Within mBEEF, CGe3Si3Sn (space group Amm2) is found to have a formation energy of 0.5 eV per atom.

SnSi2 (space group I41/amd) was studied in GGA-PBEsol (remark: doubtful: the gap is so narrow that the bands may be crossed or inverted), where its calculated smallest direct gap equals 0.049 eV.

Cd4MgS2Se3 (space group Imm2) (+3% biaxial strain in the (001) plane, other dimensions held) was studied in r²SCAN, where its lowest optical phonon at the zone centre (negative if imaginary) equals 39.38 cm⁻¹, its mean electronic relative permittivity equals 5.694 and its long-wavelength refractive index (mean over directions) equals 2.386.

Within GGA-PBEsol, Al5As2PSb2 (space group Imm2) (remark: without LO-TO splitting) is found to have a highest zone-center phonon frequency of 414 cm⁻¹.

MAX-phase CGaTa2 (+2.4% biaxial strain in the (0001) plane, other dimensions held) was studied in r²SCAN, where its lowest optical phonon at the zone centre (negative if imaginary) equals 59.38 cm⁻¹.

Within r²SCAN, AlOPSe2Te (space group P1) is found to have a static dielectric constant of 8.

MnPd2In (space group Fm-3m) (at 10 GPa) was studied in HSE, where its net magnetic moment equals 1.1 μB per atom.

Within HSE, C2NNbW2 (space group Amm2) is found to have a formation energy of -0.5 eV per atom.

Within r²SCAN, F2LaLu3N2Se2 (space group Cm) is found to have a lowest optical phonon at the zone centre (negative if imaginary) of 65.30 cm⁻¹, a mean electronic relative permittivity of 5.564 and a long-wavelength refractive index (mean over directions) of 2.359.

Within SG4, MgYCu2 (space group P63/mmc) is found to have a formation energy of -0.2 eV per atom.

As2BrLaO4 (space group P4/mmm) was studied in vdW-DF-cx, where its volume equals 16 Å³ per atom.

GaAlB3N5 (space group R3m) was studied in r²SCAN, where its lowest optical phonon at the zone centre (negative if imaginary) equals 131.7 cm⁻¹.

AgAuIn2 (space group Amm2) was studied in GGA-PBEsol, where its longitudinal speed of sound in a polycrystal equals 3.182 km/s, its transverse speed of sound in a polycrystal equals 1.438 km/s and its elastic Debye temperature equals 176.6 K.

Within HSE, Pb3S3Te2Zn2 (space group R3m) (remark: doubtful: the cells may differ in a second way, such as a distortion that only some of them made, so their differences needn't come from the stated change) is found to have a calculated band gap of 0.7 eV.

TaTiN2 (space group Cmc21) was studied in r²SCAN, where its formation energy equals -1.5 eV per atom.

Al3InMg2O8 (space group R-3m) was studied in GGA-PBEsol, where its elastic constant C33 equals 358.0 GPa, its elastic constant C44 equals 73.74 GPa, its Poisson's ratio (Hill average) equals 0.285, its longitudinal speed of sound in a polycrystal equals 8.202 km/s, its transverse speed of sound in a polycrystal equals 4.498 km/s and its elastic Debye temperature equals 685.4 K.

Within GGA-PBEsol, CoErZn (space group Imma) is found to have a density of 10.26 g/cm³, a mean distance to the nearest neighbour of 2.632 Å, a lattice constant a of 5.210 Å, a lattice constant b of 5.216 Å, a lattice constant c of 6.943 Å and a mean distance from the Er site to its 16 nearest neighbours of 3.033 Å.

Within HSE, Ga2BNAs2 (space group Cm) is found to have a calculated band gap of 0.0 eV.

LiNbOsSn (space group F-43m) was studied in r²SCAN, where its static dielectric constant equals 43.

As2BrHSr4 (space group R-3m) was studied in GGA-PBEsol (remark: without LO-TO splitting), where its highest zone-center phonon frequency equals 616 cm⁻¹.

Within HSE, ZnCdGe2P3As (space group P1) is found to have a calculated smallest direct gap of 1.598 eV and a hole mass (harmonic mean over directions) of 0.229 m_e.

Within r²SCAN, Mo7Ti (space group P4/mmm) (-2% biaxial strain in the (001) plane) (remark: without LO-TO splitting) is found to have a highest zone-center phonon frequency of 314 cm⁻¹.

Within MS-B86bl, Zr2Mo2CN3 (space group Cmmm) is found to have a volume of 11 Å³ per atom.

Ge2InO7Sc (space group C2) (on the lattice of YScGe2O7) was studied in r²SCAN, where its static dielectric constant equals 12.

Within HSE, Bi3Cs3SSe5 (space group Cm) (remark: doubtful: it includes the strain energy of another functional's geometry) is found to have an energy of mixing from CsBiSe2 and CsBiS2 in the R3m structure of 1.742 meV/atom.

Within PBEsol+DMFT, HfS5SeTi2 (space group P3m1) is found to have a calculated band gap of 0.0 eV.

Within GGA-PBEsol, HfSiO4 (space group I41/amd) is found to have a shear modulus (Hill average) of 111.0 GPa, a Young's modulus (Hill average) of 287.7 GPa, an elastic constant C11 of 441.2 GPa, an elastic constant C12 of 73.37 GPa, an elastic constant C13 of 152.9 GPa and an elastic constant C33 of 491.8 GPa. Experiment gives it a Young's modulus of 297 GPa (powder, nanoindentation).

Within r²SCAN, AgZn2I5 (space group P1) (at 3 GPa) is found to have a volume of 32 Å³ per atom.

Within HISS, As2In4NP (space group P3m1) is found to have a calculated band gap of 0.0 eV.

ordered ZnS0.25Se0.75 (space group P-43m) was studied in GGA-PBEsol, where its lowest optical phonon at the zone centre (negative if imaginary) equals 67.02 cm⁻¹, its mean lattice thermal conductivity at 300 K equals 16.85 W/(m K) and its mean lattice thermal conductivity at 300 K with a single isotope of each element equals 17.51 W/(m K).

Within r²SCAN, Nb2SbTi (space group Ama2) (remark: doubtful) is found to have a resistivity at 300 K of 133 μΩ cm.

Co5Pd (space group P-3m1) (at 15 GPa) was studied in HSE (remark: doubtful: the run may have ended in a false, metastable or unconverged electronic or spin state), where its net magnetic moment equals 1.7 μB per atom.